Simulation summary

At the PBEsol+D3(BJ) level, the rhombohedral Na2Li2PbSb2(10-11) surface (space group #166) (d_slab = 8.4 Å) shows a calculated band gap of 0.52 eV. At the DFT-r2SCAN level, monoclinic La6PAs5 (space group #12) (remark: doubtful: the gap is so narrow that the bands may be crossed or inverted) shows a calculated band gap of 0.08 eV. According to HSEsol, a (11-20) film of Cs4KH5 (about 9 Å thick (on the ordered crystal's own axes), with Rb for the outermost Cs) has a calculated band gap of 3.13 eV. At the DFT-HSE06 level, the (010) surface of Pd3Cu2In (space group Cmmm) (12.3 Å film) shows a calculated band gap of 0.00 eV. According to r2SCAN+rVV10, monoclinic Zr2Pt2TeS2Se5 (space group #6) has a calculated band gap of 0.00 eV. At the EV93 level, the monoclinic KScTi2O6(001) surface (space group #15) (d_slab = 8.8 Å) shows a calculated band gap of 3.30 eV. At the DFT-PBEsol level, orthorhombic CSn3 (space group #59) shows a calculated band gap of 0.00 eV. According to r2SCANh, Cd2Ge2PSb3 (space group C2) has a calculated band gap of 0.43 eV. At the DFT-HSE06 level, the orthorhombic barium triselenide(001) surface (space group #63) (d_slab = 5.8 Å) shows a calculated band gap of 1.79 eV. Experiment gives bulk BaSe3 (P-421m) a band gap of 1.6 eV (powder, optical absorption edge). At the DFT-HSE06 level, a (11-20) slab of Ba6Pd2Zn (film thickness ~8 Å, plane indexed on the ordered lattice, La replacing the outermost Ba atoms) shows a calculated band gap of 0.00 eV. At the HSE06+D3 level, a sheet of YHBrI (space group R3m) (3 layers) shows a calculated band gap of 3.95 eV. At the HSEsol level, the post-perovskite calcium tin oxide(110) surface (d_slab = 12.0 Å) shows a calculated band gap of 3.19 eV. In the lab, bulk CaSnO3 (Pnma) shows a band gap of 4.6 eV (powder, diffuse reflectance).